Compound, Symmetry, Case, Functional, Remark, Result, experimental value
AlGaO₃, R3c, -, HSE06@PBE, -, theoretical smallest direct gap 5.379 eV, "AlGaO3 (alloy, R-3c): band gap 6.45 eV (film, XPS energy-loss onset)"
corundum-type titanium(III) oxide, R-3c, "Zr incorporated on the Ti sublattice (ZrTi), 25% Zr doping", LAK, doubtful, "near-Fermi-level density of states (DOS, window half-width ≈ 0.4 eV) 0.347 states/eV per atom", -
Zn2Ge2As3P, C2, -, BLYP, -, average volume per atom 24.6 Å3/atom, -
Co2ZrSi2, I4/mmm, "(100) surface, 7.4 Å film", PBEsol, -, "near-Fermi-level density of states (DOS, window half-width ≈ 0.2 eV) 1.023 states/eV per atom", -
TiCs₂BrICl₄ (100), I4mm, 7.4 Å thick, LDA, -, theoretical band gap 1.52 eV, -
ordered MoS₁.₂₅Te₀.₇₅, P3m1, "P incorporated on the S sublattice (PS) (site 1 of 5), on 1 of 20 sublattice sites", PBE+D3(BJ), -, energy of substitution 1.45 eV, -
CdInAlO4, Imma, -, PBE, -, formation energy from the elements -1.91 eV atom⁻¹, -
AlPd, -, "thin film exposing the (110) face, approximately 9 Å thick, with Mg on the outermost Al sites", PBEsol, -, "near-Fermi-level density of states (DOS, window half-width ≈ 0.2 eV) 0.336 states/eV per atom", -
Mg2ZnO3, C2/m, "(001) surface, 5.7 Å film", PBEsol, -, average nearest-neighbor distance 1.984 Å; slab thickness d between the centres of the outermost atoms 4.659 Å; minimum nearest-neighbour distance 1.945 Å, -
NbCuO₃ (100), C2/m, 7.6 Å thick, AM05, -, theoretical band gap 1.52 eV, bulk NbCuO3 (phase not stated): band gap 2.0 eV (approximate)
argutite (germanium dioxide), -, "(001) face, 4.4 Å thick", MACE-MPA-0 (machine-learned potential), -, E_surf 1.98 J m-2, -
TiSnSi8C10, R3m, -, PET-OMat-S+D3(BJ) (machine-learned potential), -, formation energy from the elements -0.10 eV atom⁻¹, -